Q: What does DFT (r2SCAN) give for CsNdCdTe3 (No. 63)?
A: The K0 is 18 GPa.

Experiment gives La2Zr2O7 (Fd-3m) a bulk modulus of 168 GPa (powder, synchrotron XRD in a diamond anvil cell).
Task: estimate the DFT (r2SCAN) result for pyrochlore La2Zr2O7.
Answer: K0 170 GPa

Task: estimate the r2SCAN+rVV10 result for Tl2MnCl4 (No. 139).
Answer: K0 31 GPa

Task: estimate the r2SCAN+rVV10 result for Mg2ZrN2 (No. 164).
Answer: K0 121 GPa

Q: What does DFT (r2SCAN) give for MgNi12Al3 (P4/mmm)?
A: The K0 is 187 GPa.

Task: estimate the DFT (r2SCAN) result for BaAg2F4 (Pnma).
Answer: K0 55 GPa

Task: estimate the r2SCAN+U+rVV10 result for PbCuAsO4 (No. 13).
Answer: K0 48 GPa

In experiments on Ti3AlC2 (P63/mmc), the bulk modulus is 165 GPa (295 K).
Q: What does DFT (r2SCAN) give for Ti3AlC2 (P63/mmc)?
A: The K0 is 169 GPa.

Task: estimate the r2SCAN+D4 result for La2SeCl2 (No. 166).
Answer: K0 25 GPa

Task: estimate the DFT (r2SCAN) result for D024 HfPd3 (No. 194).
Answer: K0 196 GPa

Task: estimate the r2SCAN+rVV10 result for CaAu8Bi3 (R3m).
Answer: K0 110 GPa

Task: estimate the DFT (r2SCAN) result for Y2S3 (No. 12).
Answer: K0 44 GPa